Computed values

| formula | symmetry | case | theory | result | expt. |
|---|---|---|---|---|---|
| Ac2Cs3Cl9 | R3m | - | PBE | net magnetic moment 0.00 μB/atom | - |
| Ta2TiHfO6 | P-1 | - | PBE | density 8.26 g/cm³; energy above competing phases 85 meV/atom; cohesive energy 7.36 eV/atom; states at Fermi level 0.27 per eV per atom | - |
| Al2CuCl7 | C2 | - | r2SCAN+rVV10 | density 2.51 g/cm³; energy above competing phases 37 meV/atom; cohesive energy 3.66 eV/atom | - |
| ReMgH9 | P-6 | - | r2SCAN | formation energy -0.13 eV/atom | - |
| BaCu2S2 | I4/mmm | - | AFQMC on cohesion (with the RPA's size correction) | cohesive energy by AFQMC 4.20 eV per atom; share of the cohesive energy that comes from correlation 45 % | - |
| Co2RbCsO6 | Pmc2_1 | - | r2SCAN | volume 17.8 Å³/atom | - |
| Be6B2Se9 | P31m | - | r2SCAN | volume 17.3 Å³/atom | - |
| O3-CrNaO2 | R-3m | - | r2SCAN | density 4.39 g/cm³; energy above competing phases -150 meV/atom; cohesive energy 4.85 eV/atom | - |
| Rb(ClO4)Ne | P63mc | - | HSE06 | calculated band gap 7.62 eV | - |
| KAuO2 | Immm | compare: structure | PBEsol | volume in PBEsol 19.24 Å³ per atom; formation energy in PBEsol -0.841 eV per atom | KAuO2 (Pmmm): volume 15.75 Å³/atom (diffraction) |
| Sc3CoC4H | Immm | wavelength: 633, thickness: 10 | r2SCAN | least plasma energy over polarisations 1.32 eV; reflectance at 633 nm 49 %; plasmonic quality −ε1/ε2 at 633 nm 0.09; lightness L* 71; redness a* 6; yellowness b* 3 | - |
| MgCN2 | R-3m | - | HSE06 | calculated least direct gap 5.90 eV | - |
| VLiO3 | C2/c | - | r2SCAN+rVV10 | volume 9.9 Å³/atom | - |
| Mn4Sb2Te | I-4m2 | - | r2SCAN+rVV10 | density 5.23 g/cm³; energy above competing phases 87 meV/atom; cohesive energy 3.35 eV/atom | - |
| Ti2BiNaO6 | Cmc2_1 | - | r2SCAN+rVV10 | shear modulus 46 GPa; Young's modulus 116 GPa | - |
| Ba2Mg2Sb2Se | R-3m | - | PBE | volume 34.0 Å³/atom | - |
| BeCrGdB6 | Imm2 | - | PBE | bulk modulus 201 GPa | - |
| Tl2MnSnTe4 | I-42m | - | PBE | net magnetic moment 0.00 μB/atom | - |
| LiNaCs3F5 | Cm | - | DD-r2SCANH with spin-orbit coupling | excess of the least direct gap over the band gap by DD-r2SCANH 0.00 eV | - |
| NbPb2LiO5 | I4mm | - | vdW-DF-cx | net magnetic moment 0.00 μB/atom | - |
| Se6Br2 | C2 | - | r2SCAN+rVV10 | density 4.33 g/cm³; cohesive energy 2.40 eV/atom | - |
| TiCr2Se4 | C2/m | - | r2SCAN | volume 20.3 Å³/atom | - |
| CrAlLi2O4 | C2/m | - | r2SCAN+U | net magnetic moment 0.00 μB/atom | - |
| ThIn | Cmcm | - | r2SCAN | density 9.49 g/cm³; energy above competing phases 24 meV/atom; cohesive energy 4.56 eV/atom; states at Fermi level 0.84 per eV per atom | - |
| CoPd2F9 | C2 | - | r2SCAN+U | largest atomic moment 2.64 μB; magnetisation 0.16 T; lead of parallel spins over the best other order 5 meV per magnetic atom | - |
| SnCs3F5 | Pc | - | r2SCAN+rVV10 | formation energy -2.83 eV/atom | - |
| IrMnSr2O6 | Cmc2_1 | - | r2SCAN | volume 12.4 Å³/atom | - |
| Al11Ni10Ti10Li9 | P-4m2 | - | r2SCAN | density 4.57 g/cm³; energy above competing phases 26 meV/atom; cohesive energy 4.14 eV/atom; states at Fermi level 0.20 per eV per atom | - |
| P3N3Br6 | Cm | - | r2SCAN+D4 | net magnetic moment 0.00 μB/atom | - |
| Zn3Na2CsSb3 | P-6m2 | - | HSEsol | calculated band gap 0.86 eV | - |
| ZrBa3Sb2As3 | P6_3/mcm | - | r2SCAN | formation energy -1.05 eV/atom | - |
| Fe2O5As | C2/c | - | PBE0 | net magnetic moment 0.00 μB/atom | - |